First-principles data

Na2ZrBr6 (P-31m); HSE06; calculated smallest direct gap 3.85 eV
hexagonal Hf₂Re₃Os (P6₃/mmc); r2SCAN; incompressibility 279 GPa
tetragonal silver tetraiodomercurate; HSE06; calculated bandgap energy 2.20 eV [experiment: Ag2HgI4 (I-4): band gap 2.45 eV (nanostructure, diffuse reflectance)]
CrVI2Br2 (C2/c); r²SCAN+U+rVV10; E_form -0.86 eV atom⁻¹
monoclinic europium orthoniobate (EuNbO₄) (P2/c); r2SCAN; E_form -3.04 eV atom⁻¹
pyrite-type zinc diselenide; r2SCAN; incompressibility 67 GPa
tetragonal Cu₂WO₄ (I4₁/a); r²SCAN+U; total magnetic moment per atom 0.00 μB per atom
Ir2S2BrCl (Pmm2); HSE06; calculated bandgap energy 1.15 eV
orthorhombic Cs₂CoMn₂Se₄ (C222); PBE; total magnetic moment per atom 0.00 μB per atom
cubic RhAl₃ (Pm3̄m); PBE; total magnetic moment per atom 0.00 μB per atom
RbNiBr3 (Pm-3m); r²SCAN+rVV10; E_form -1.18 eV atom⁻¹
NdZn2Al2 (I4/mmm); r2SCAN; density 5.76 g/cm3; energy relative to the most stable decomposition products -49 meV atom⁻¹; DOS at the Fermi level 0.27 per eV per atom
tetragonal LiFeSiO₄ (I4̄); r²SCAN+U; maximum local moment m_max 3.85 Bohr magnetons; saturation magnetization 0.00 T; FM stabilisation energy against the most favourable competing order -0.9 meV per magnetic atom
monoclinic Na₃Mn₂Cl₈ (C2/c); HSE06; total magnetic moment per atom 0.00 μB per atom
BaPdO2 (Cmcm); r²SCANh; E_form -1.81 eV atom⁻¹
cubic cesium hexafluorobismuthate (CsBiF₆) (Fm3̄m); r²SCAN+rVV10; total magnetic moment per atom 0.00 μB per atom
hexagonal SrAlGe (P6₃/mmc); r2SCAN; density 4.06 g/cm3; energy relative to the most stable decomposition products 15 meV atom⁻¹; cohesive energy of the solid 3.63 eV atom⁻¹; DOS at the Fermi level 0.38 per eV per atom
monoclinic Mn₂VO₄ (Cm); r²SCAN+U; maximum local moment m_max 4.15 Bohr magnetons; saturation magnetization 0.89 T; FM stabilisation energy against the most favourable competing order -17 meV per magnetic atom
trigonal dysprosium oxysulfide (Dy₂O₂S) (P3̄m1); HSE06 (remark: 4f levels left out); calculated smallest direct gap 4.37 eV
EuYTiO5 (P21/m); r2SCAN (remark: the magnetic order is undecided); maximum local moment m_max 5.95 Bohr magnetons; saturation magnetization 0.64 T; FM stabilisation energy against the most favourable competing order 0.0 meV per magnetic atom
tetragonal MnAu (P4/mmm); PBE; maximum local moment m_max 3.92 Bohr magnetons; saturation magnetization 0.00 T; abs(P(E_F)) 0.0 %; FM stabilisation energy against the most favourable competing order -121 meV per magnetic atom [experiment: ordered moment 4.6 μB (CsCl type, tetragonally distorted at room temperature, for Mn, extrapolated to 0 K)]
orthorhombic CsCu₂H₃ (Cmcm); r2SCAN; density 4.20 g/cm3; energy relative to the most stable decomposition products 5 meV atom⁻¹; cohesive energy of the solid 2.68 eV atom⁻¹
tetragonal NaZnAs (P4/nmm); r²SCAN+rVV10; E_form -0.53 eV atom⁻¹
RbBiSe2 (R-3m); DD-r²SCANH with spin-orbit coupling; minimum direct energy gap less the fundamental gap with the dielectric-dependent hybrid DD-r²SCANH 0.34 eV
orthorhombic Hf₂ZnSn₂ (Immm); r2SCAN; E_form -0.17 eV atom⁻¹
orthorhombic AgAuSe (Pbcm); r²SCAN+rVV10; calculated bandgap energy 0.86 eV
Li5AlSe4 (P21/m); PBE; total magnetic moment per atom 0.00 μB per atom
trigonal CaZrTeO₆ (P312), compare: mixture; PBEsol against the same mixture; PBEsol decomposition energy ΔE_decomp (compound minus competing-phase mixture) 48 meV atom⁻¹
natisite-type Li₂TiGeO₅; r2SCAN; E_form -2.53 eV atom⁻¹
orthorhombic VWNi₄ (Pmmm); r2SCAN; E_form -0.12 eV atom⁻¹
Mn3GaB (Pm-3m); r2SCAN; density 6.24 g/cm3; energy relative to the most stable decomposition products 151 meV atom⁻¹; cohesive energy of the solid 3.89 eV atom⁻¹; DOS at the Fermi level 0.40 per eV per atom
cubic PdAl (P2₁3); the RPA on formation and cohesion (on PBEsol's orbitals); E_coh (RPA) 4.31 eV atom⁻¹; ΔE_f^RPA -0.94 eV atom⁻¹ [experiment: PdAl (phase not stated): formation enthalpy -180 kJ/mol]